Formula, Space group, System, Theory, Remark, Highest zone-center phonon [cm-1], expt.
LiMg, P-6m2, -1.5% biaxial strain in the (10-10) plane, MEAM (force field), without LO-TO splitting, 246, -
PdNiGe, P63/mmc, -, PET-OMat-S (machine-learned potential), without LO-TO splitting, 241, -
MgZnSSe, P3m1, -, r2SCAN, without LO-TO splitting, 350, -
gray As, R-3m, +1.2% uniaxial strain along [1-100], PBE+D3(BJ), without LO-TO splitting, 236, "unstrained As (R-3m): highest zone-centre phonon 257 cm⁻¹ (A1g mode, crystalline As, Raman spectroscopy)"
carbon (C), R-3m, +0.8% biaxial strain in the (0001) plane, rev-vdW-DF2, without LO-TO splitting, 1515, "unstrained C (diamond, Fd-3m): highest zone-centre phonon 1333 cm⁻¹ (single crystal, confocal micro-Raman)"
TaCuAl2, I4/mmm, on the lattice of TaTiAl2, PET-OMAD-S (machine-learned potential), without LO-TO splitting, 296, -
ruthenium(IV) sulfide (RuS2), Pa-3, on the lattice of RuSe2, PBEsol, without LO-TO splitting, 332, -
Ge5Si7, P3m1, -, SevenNet-l3i5 (machine-learned potential), without LO-TO splitting, 441, -
thallium bismuth disulfide (TlBiS2), R-3m, -0.75% biaxial strain in the (0001) plane, PET-OMat-S (machine-learned potential), without LO-TO splitting, 238, -
MgGa2GeN4, I-4, -0.75% biaxial strain in the (001) plane, PET-OMat-S (machine-learned potential), without LO-TO splitting, 676, -
cubic perovskite calcium metastannate, -, -, PBEsol, without LO-TO splitting, 741, -
Y2ScInN4, R3m, -, PBEsol, without LO-TO splitting, 586, -
HfVO4, Pc, -, PET-OMat-S (machine-learned potential), without LO-TO splitting, 726, -
Cu2In5, I4/mmm, -, PET-OMat-S (machine-learned potential), without LO-TO splitting, 137, -
rhombohedral CsGeBr3, R3m, -1% biaxial strain in the (0001) plane, PBE, without LO-TO splitting, 175, "unstrained CsGeBr3 (R3m): highest zone-centre phonon 160 cm⁻¹ (powder, unpolarised Raman)"
Pb4SnS5, Immm, -, PET-OMAD-S (machine-learned potential), without LO-TO splitting, 214, -